First-principles data

We ran r2SCAN meta-GGA on tetragonal strontium thiogallate (I-4, No. 82) and found that its volume is 24 A^3/atom.
We ran r2SCAN meta-GGA on monoclinic Y3Ni2 (C2/m, No. 12) and found that its volume is 23 A^3/atom. When Y3Ni2 (P41212) is measured, the volume is 23.09 Å³/atom (diffraction).
When cubic potassium tetrafluoroborate (F-43m, No. 216) is calculated with r²SCAN+rVV10, the volume is 16 A^3/atom. Experiment gives KBF4 (Pnma) a volume of 13.90 Å³/atom (diffraction).
When orthorhombic vanadium pentoxide (P212121, No. 19) is calculated with r2SCAN meta-GGA, the volume is 13 A^3/atom. In experiments on V2O5 (Pmmn), the volume is 12.80 Å³/atom (292 K, diffraction).
We ran HSE06 hybrid DFT on orthorhombic BaPbHf2O6 (Imm2, No. 44) and found that its volume is 14 A^3/atom.
We ran r²SCAN+U on CaSiF6 (R-3) and found that its volume is 14 A^3/atom.
When rhombohedral Ru4AlSi3 (R3, No. 146) is calculated with r2SCAN meta-GGA, the volume is 13 A^3/atom.
We ran r²SCAN+rVV10 on trigonal BiGeVO6 (P312, No. 149) and found that its volume is 12 A^3/atom.
When tetragonal RbAuP (P4/nmm, No. 129) is calculated with r²SCAN+rVV10, the volume is 32 A^3/atom.
When orthorhombic Tl3InCl4 (Pmm2, No. 25) is calculated with r²SCAN+rVV10, the volume is 29 A^3/atom.
When Na4AuHg (I422) is calculated with GGA-PBEsol, the volume is 26 A^3/atom.
When CsLuO2 (P3121) is calculated with r2SCAN meta-GGA, the volume is 23 A^3/atom.
We ran r2SCAN meta-GGA on KZn2ScTe4 (C2/m) and found that its volume is 32 A^3/atom.
We ran r²SCAN+rVV10 on orthorhombic NaNb2O4Br3 (Cmm2, No. 35) and found that its volume is 19 A^3/atom.
When tetragonal Nb4FeBe (P4/mcc, No. 124) is calculated with r2SCAN meta-GGA, the volume is 15 A^3/atom.
When LiAuAs (F-43m) is calculated with r2SCAN meta-GGA, the volume is 18 A^3/atom.
We ran r²SCAN+rVV10 on tetragonal silicon disulfide (P42/nmc, No. 137) and found that its volume is 21 A^3/atom. Experimentally, SiS2 (I-42d) has a volume of 21.34 Å³/atom (diffraction).
We ran r2SCAN meta-GGA on trigonal NiAs2O6 (P-31m, No. 162) and found that its volume is 10 A^3/atom.
When orthorhombic RbAuTe (Cmcm, No. 63) is calculated with r²SCAN+rVV10, the volume is 39 A^3/atom. In the lab, RbAuTe (P63/mmc) shows a volume of 32.81 Å³/atom (diffraction).
When orthorhombic lanthanum yttrium oxide (Pnma, No. 62) is calculated with r2SCAN meta-GGA, the volume is 15 A^3/atom.
We ran r2SCAN meta-GGA on rhombohedral zinc orthoperiodate (R-3, No. 148) and found that its volume is 11 A^3/atom.
When rhombohedral ArBiCl3 (R3m, No. 160) is calculated with r²SCAN+rVV10, the volume is 32 A^3/atom.
When cubic MgPd2Al (Fm-3m, No. 225) is calculated with GGA-PBEsol, the volume is 15 A^3/atom.
We ran r²SCAN+rVV10 on orthorhombic CdSnF4 (Aem2, No. 39) and found that its volume is 14 A^3/atom.
We ran r2SCAN meta-GGA on antiperovskite La3PbC and found that its volume is 29 A^3/atom.
When tetragonal SrPd2Bi2 (P4/nmm, No. 129) is calculated with r²SCAN+rVV10, the volume is 25 A^3/atom.
We ran r2SCAN meta-GGA on tetragonal ThZr(CN2)N2 (P4mm, No. 99) and found that its volume is 17 A^3/atom.
We ran r²SCAN+rVV10 on Na4SnSb3 (Pmm2) and found that its volume is 26 A^3/atom.
We ran r²SCAN+D4 on orthorhombic bismuth oxyiodate (Pca21, No. 29) and found that its volume is 15 A^3/atom. Measurements on it find a volume of 14.96 Å³/atom (296 K, diffraction).
When orthorhombic thallium(I) orthovanadate (Imm2, No. 44) is calculated with r²SCAN+rVV10, the volume is 19 A^3/atom.
We ran r2SCAN meta-GGA on tetragonal Cs4UO5 (I4/m, No. 87) and found that its volume is 26 A^3/atom.
When monoclinic Li2CoF5 (C2/m, No. 12) is calculated with r²SCAN+U, the volume is 11 A^3/atom.